Computed values

## La2Zr3Zn2 (R3m)
DFT (PBEsol) results
remark: without LO-TO splitting
highest optical phonon frequency at Γ: 207 1/cm

## ZnHg2Se3 (#156), at 4 GPa
r2SCAN meta-GGA results
remark: without LO-TO splitting
highest optical phonon frequency at Γ: 234 1/cm

## SnCuZr (#186), (0001) biaxial strain, ε_∥ = +1.5%, ε_⊥ = 0
PET-OMAD-S (machine-learned potential) results
remark: without LO-TO splitting
highest optical phonon frequency at Γ: 199 1/cm

## MgZn5S2Se4 (Cm), -1.5% uniaxial strain along [001]
DFT (PBEsol) results
remark: without LO-TO splitting
highest optical phonon frequency at Γ: 352 1/cm

## GaCdSbTe (#160)
DFT (PBEsol) results
remark: without LO-TO splitting
highest optical phonon frequency at Γ: 207 1/cm

## Pd3La4O8 (#139), biaxially strained by -0.8% in the (001) plane
r2SCAN meta-GGA results
remark: without LO-TO splitting
highest optical phonon frequency at Γ: 621 1/cm

## Ag5Sr (#216), at 1 GPa
HSE06 hybrid DFT results
remark: without LO-TO splitting
highest optical phonon frequency at Γ: 208 1/cm

## ordered In0.75Ga0.25P0.75As0.25 (#8)
HSE06 hybrid DFT results
remark: without LO-TO splitting
highest optical phonon frequency at Γ: 354 1/cm

## niobium carbide (NbC) (#63)
HSEsol results
remark: without LO-TO splitting
highest optical phonon frequency at Γ: 618 1/cm

## calcium telluride (CaTe) (#194), ε_[1-100] = +1%, uniaxial
r2SCAN meta-GGA results
remark: without LO-TO splitting
highest optical phonon frequency at Γ: 251 1/cm

## tetra-auricupride (CuAu)
HSE06 hybrid DFT results
remark: without LO-TO splitting
highest optical phonon frequency at Γ: 184 1/cm

## cadmium oxide (CdO) (#136)
PET-OMAD-S (machine-learned potential) results
remark: without LO-TO splitting
highest optical phonon frequency at Γ: 475 1/cm
expt.: CdO (rocksalt, Fm-3m): highest zone-centre phonon 262 cm⁻¹ (infrared measurements)

## ordered ZnS0.25Se0.25Te0.5 (#8), ε_[010] = -3%, uniaxial
HSE06 hybrid DFT results
remark: without LO-TO splitting
highest optical phonon frequency at Γ: 295 1/cm

## Cu2SrO2 (#141)
r²SCAN+D4 results
remark: without LO-TO splitting
highest optical phonon frequency at Γ: 614 1/cm

## Al4GaAs3N2 (#160)
PET-OMAD-S (machine-learned potential) results
remark: without LO-TO splitting
highest optical phonon frequency at Γ: 672 1/cm

## cubic diamond (carbon), shear strain of +2.25% between the [001] and [110] directions
AIREBO (force field) results
remark: without LO-TO splitting
highest optical phonon frequency at Γ: 1661 1/cm
expt.: unstrained C (diamond, Fd-3m): highest zone-centre phonon 1332 cm⁻¹ (single crystal, Raman)

## ThAg2K2S4 (#12)
DFT (PBEsol) results
remark: without LO-TO splitting
highest optical phonon frequency at Γ: 283 1/cm

## NbTiGe (#139)
DFT (PBEsol) results
remark: without LO-TO splitting
highest optical phonon frequency at Γ: 310 1/cm

## In3AuBa2 (#8), at 4 GPa
r2SCAN meta-GGA results
remark: without LO-TO splitting
highest optical phonon frequency at Γ: 153 1/cm

## Ta3RuCd2 (P4/mmm)
r2SCAN meta-GGA results
remark: doubtful; without LO-TO splitting
highest optical phonon frequency at Γ: 172 1/cm

## In2NSb (#156)
r2SCAN meta-GGA results
remark: without LO-TO splitting
highest optical phonon frequency at Γ: 610 1/cm

## ordered GaTe0.5S0.5 (#186)
MACE-MPA-0+D3(BJ) (machine-learned potential) results
remark: without LO-TO splitting
highest optical phonon frequency at Γ: 288 1/cm

## Hg4Mg2STe5 (#156)
r2SCAN meta-GGA results
remark: without LO-TO splitting
highest optical phonon frequency at Γ: 358 1/cm

## AuSrAs (#194)
PET-OMat-S (machine-learned potential) results
remark: without LO-TO splitting
highest optical phonon frequency at Γ: 150 1/cm